| Formula | Symmetry | System | Functional | Remark | Volume [Å³ per atom] | measured |
|---|---|---|---|---|---|---|
| Ag2InF5 | Cmcm, No. 63 | - | r²SCAN | - | 17.3 | - |
| Fe2PtPdNi4 | P4/mmm | - | MACE-MPA-0 (machine-learned potential) | - | 12.5 | - |
| PtPdAgIn | Pmmm, No. 47 | - | PET-OMAD-S (machine-learned potential) | - | 16.2 | - |
| In2Al4N5As | P3m1 | - | GGA-PBEsol | - | 13.7 | - |
| Sn2Pb2SSe3 | P3m1 | at 1.5 GPa | GGA-PBEsol | - | 31.9 | - |
| Sb2InSn | P4/mmm, No. 123 | biaxially strained by -3% in the (001) plane | r2SCAN+D3(BJ) | - | 26.5 | - |
| Na2TlPO4 | I-42m, No. 121 | - | r²SCAN | - | 14.4 | - |
| Hg3STe2 | P3m1, No. 156 | - | GAM | - | 35.7 | - |
| ordered GaAs0.875Sb0.125 | I-42m, No. 121 | - | GGA-PBEsol | - | 23.4 | - |
| ScCu5 | F-43m, No. 216 | - | LDA+SOC | - | 12.5 | - |
| WCo2Cu | I4/mmm | - | HSE | - | 11.6 | - |
| RbKCsP | P63mc | - | r²SCAN | - | 40.7 | - |
| BiVCl6 | R-3, No. 148 | - | r²SCAN | - | 25.1 | - |
| HfCoGe | Pnma, No. 62 | biaxially strained by +1.2% in the (001) plane | MACE-MPA-0 (machine-learned potential) | - | 15.5 | - |
| C10H16O5 | P1, No. 1 | at 1 GPa | rVV10 | - | 7.6 | C10H16O5 (P1) at ambient pressure: volume = 8.60 Å³/atom (200 K, diffraction) |
| Zr2Ti5C3N4 | R3m | +2.4% biaxial strain in the (0001) plane | r²SCAN | - | 11.0 | - |
| Mg2TiSiN4 | Pmn21, No. 31 | biaxially strained by +0.5% in the (001) plane | HSE | - | 11.5 | - |
| LiNbO3-type zinc tin trioxide | R3c, No. 161 | biaxially strained by +1.5% in the (11-20) plane | r²SCAN | - | 11.5 | - |
| Sn6S2SeTe3 | C2/m, No. 12 | - | PET-MAD-S 1.6 (machine-learned potential) | - | 28.9 | - |
| TaCu | R-3m, No. 166 | - | BLYP | - | 16.3 | - |
| C6Cl2N2S4 | P21/c | at 6 GPa | PET-MAD-S 1.6+D3(BJ) (machine-learned potential) | - | 13.3 | C6Cl2N2S4 (P21/c) at ambient pressure: volume = 16.90 Å³/atom (293 K, diffraction) |
| CaCuFeGe2 | I-4m2, No. 119 | - | PET-OMat-S (machine-learned potential) | not the ground state | 17.5 | - |
| Rh3Mg2In | P4/mmm, No. 123 | - | SevenNet-0 (machine-learned potential) | - | 15.8 | - |
| CsCuAs | C2/m, No. 12 | biaxially strained by -1.5% in the (100) plane | HSE | - | 31.5 | - |